Computed values

Mn2SiO4 (space group Fd-3m, cubic) by DFT (PBE) -> ΔHf -1.88 eV per atom [measured: Mn2SiO4 (olivine, Pnma): formation enthalpy = -1732.7 kJ/mol (298.15 K)]
LiMg3GaO5 (space group C2/m, monoclinic) by the Bethe-Salpeter equation (on r2SCAN's bands) -> BSE binding energy of the lowest singlet exciton 0.520 eV
HgCl2 (space group P-3m1, trigonal) by rev-vdW-DF2 -> density 5.83 g/cm^3 [measured: HgCl2 (Pnma): density = 5.44 g/cm³ (293 to 298 K)]
Cs2CoO3 (space group Cmcm, orthorhombic) by r2SCAN meta-GGA -> volume per atom 22.3 Å³ per atom
SrHgO2 (space group R-3, rhombohedral) by r2SCAN meta-GGA -> net magnetic moment μ 0.00 Bohr magnetons per atom
Ba2La2ZnW2O12 (space group R-3) by r2SCAN meta-GGA -> density 7.60 g/cm^3, signed distance to the hull of all other phases (positive above) 4 meV per atom, cohesive energy per atom 6.31 eV per atom
Sr4Fe3ZrO12 (space group R-3, rhombohedral) by PBEsol+U (remark: without LO-TO splitting) -> highest Γ-point phonon frequency 779 cm⁻¹
NbMnCo2 (space group Fm-3m, cubic) by r2SCAN meta-GGA -> shear modulus 94.1 GPa, E 242 GPa
La2MnGeO6 (space group R-3, rhombohedral) by r2SCAN+U -> density 6.76 g/cm^3, signed distance to the hull of all other phases (positive above) 4 meV per atom
W2Fe3Ni (space group P63/mmc, hexagonal) by DFT (PBE) -> site magnetic moment (max.) 1.56 μ_B, magnetisation μ0M 0.00 T, absolute spin polarisation at the Fermi level 0.0 %, energy gain of the FM state over the most stable alternative spin configuration -11 meV per magnetic atom
SeOBr2 (space group P-1, triclinic) by HSE06+D3 -> net magnetic moment μ 0.00 Bohr magnetons per atom
RbSnTaO5 (space group P21/m, monoclinic) by r2SCAN meta-GGA -> computed Eg 3.57 eV
NbSiBr7 (space group P3, trigonal) by r2SCAN+D4 (remark: the magnetic order is undecided) -> site magnetic moment (max.) 0.61 μ_B, magnetisation μ0M 0.04 T, energy gain of the FM state over the most stable alternative spin configuration 0.0 meV per magnetic atom
Fe3VO4(OH)4 (space group Cm, monoclinic) by r2SCAN+U -> density 3.89 g/cm^3, signed distance to the hull of all other phases (positive above) 46 meV per atom
Tl4MoO5 (space group Cc, monoclinic) by r2SCAN meta-GGA -> ΔHf -1.35 eV per atom
BiMn3F12 (space group R-3) by DFT (PBE) -> volume per atom 16.5 Å³ per atom
Ac3BiSe3 (space group C2) by r2SCAN+rVV10 -> volume per atom 31.4 Å³ per atom
LuOs2B3 (space group Cmcm, orthorhombic) by r2SCAN meta-GGA -> ΔHf -0.52 eV per atom
PbZnF6 (space group R-3) by DFT (PBE) -> volume per atom 15.4 Å³ per atom [measured: volume = 13.86 Å³/atom (diffraction)]
La3Cu3Sb4 (space group I-43d, cubic), gap: HSE06, wavelength: 589, thickness: 500 by an independent-particle absorption spectrum (r2SCAN, shifted to HSE06's gap) -> computed absorption onset relative to the band gap 0.18 eV, spread in the absorption edge across light polarizations 0.00 eV, α at λ = 589 nm 59.42 per μm, theoretical maximum solar cell efficiency for a film 500 nm thick 14.6 %, optical constant n at 589 nm 4.61, optical birefringence at 589 nm 0.000
KY2SbTe2 (space group P-3m1, trigonal) by r2SCAN meta-GGA -> net magnetic moment μ 0.00 Bohr magnetons per atom
Sr49Zn26 (space group P2/m), no spin by r2SCAN meta-GGA -> density 3.25 g/cm^3, cohesive energy per atom 1.81 eV per atom, electronic density of states at the Fermi level N(EF) 1.11 per eV per atom
Ta5Ni13Se2 (space group Immm, orthorhombic), no spin by r2SCAN+rVV10 -> volume per atom 13.7 Å³ per atom
LiVPO3F4 (space group P1, triclinic) by r2SCAN+U (remark: the magnetic order is undecided) -> site magnetic moment (max.) 0.76 μ_B, magnetisation μ0M 0.09 T, energy gain of the FM state over the most stable alternative spin configuration 0.0 meV per magnetic atom
CsMo3Te6 (space group P21/m) by r2SCAN+rVV10 -> volume per atom 32.6 Å³ per atom
Mn3Se4 (space group P-1) by r2SCAN meta-GGA (remark: the magnetic order is undecided) -> net magnetic moment μ 0.00 Bohr magnetons per atom
Pb4MgTiNb2O12 (space group Pmm2) by r2SCAN meta-GGA -> ΔHf -2.36 eV per atom
LiTl2FeCl6 (space group P4/mbm, tetragonal) by r2SCAN+U+rVV10 -> volume per atom 23.4 Å³ per atom
La2Ni4Zn3 (space group R-3m, rhombohedral) by DFT (PBE) -> density 7.78 g/cm^3, signed distance to the hull of all other phases (positive above) 75 meV per atom, cohesive energy per atom 3.72 eV per atom, electronic density of states at the Fermi level N(EF) 0.66 per eV per atom
ScRhPdSb (space group F-43m) by r2SCAN meta-GGA -> density 9.14 g/cm^3, cohesive energy per atom 4.85 eV per atom, electronic density of states at the Fermi level N(EF) 0.51 per eV per atom
Tl4VCl6 (space group Im-3m) by PBEsol+DMFT at 600 K, paramagnetic -> largest single-axis instantaneous local moment from dynamical mean-field theory 3.04 μ_B, max. long-lived local moment mz (DMFT, PM phase) 3.0 μ_B
OsSbP (space group Pmn21, orthorhombic) by r2SCAN meta-GGA -> density 10.50 g/cm^3